Al₃PAs₂ (I-4m2, No. 119), -0.8% biaxial strain in the (110) plane
functional: DFT (PBEsol)
average volume per atom: 22 Å^3/atom

Pb₆S₅Se (P-3m1, No. 164)
functional: DFT (PBEsol)
average volume per atom: 26 Å^3/atom

PtCaN (P4₂/mmc, No. 131)
functional: optB88-vdW
average volume per atom: 17 Å^3/atom

KCsS (F-43m, No. 216)
functional: MACE-MPA-0+D3(BJ) (machine-learned potential)
average volume per atom: 39 Å^3/atom

ScTlTe₂ (R3m, No. 160)
functional: HISS
average volume per atom: 32 Å^3/atom

MoTiP (Pmmn, No. 59)
functional: DFT (PBEsol)
average volume per atom: 14 Å^3/atom

W (Im-3m), +1.5% uniaxial strain along [110]
functional: DFT (r2SCAN)
average volume per atom: 16 Å^3/atom
experiment: unstrained W (Im-3m): volume 15.85 Å³/atom (298 K, diffraction)

NBrCl (P-1)
functional: vdW-DF-cx
average volume per atom: 24 Å^3/atom

RuHfTi₄ (P4/mmm, No. 123)
functional: DFT-LDA
average volume per atom: 16 Å^3/atom

lithium peroxide (LiO) (P-62m, No. 189)
functional: DFT (PBEsol)
average volume per atom: 8 Å^3/atom
experiment: LiO (P63/mmc): volume 8.47 Å³/atom (diffraction)

Sc2Ru3Al (Cmmm)
functional: HSE12s
average volume per atom: 15 Å^3/atom

Al₅As₂Sb₃ (I-4m2, No. 119), -1% biaxial strain in the (001) plane
functional: PET-OMAD-S+D3(BJ) (machine-learned potential)
average volume per atom: 25 Å^3/atom

ZnMgO₂ (P4/mmm, No. 123)
functional: DFT-LDA
average volume per atom: 9 Å^3/atom

InAg₂Ca (Fm-3m, No. 225)
functional: r²SCAN-L
average volume per atom: 22 Å^3/atom

TaNb₂ (C2/m, No. 12), +1% uniaxial strain along [100]
functional: DFT (r2SCAN)
average volume per atom: 18 Å^3/atom

Al₆RhNi₃Nb₂ (I4mm, No. 107)
functional: DFT (PBEsol)
average volume per atom: 14 Å^3/atom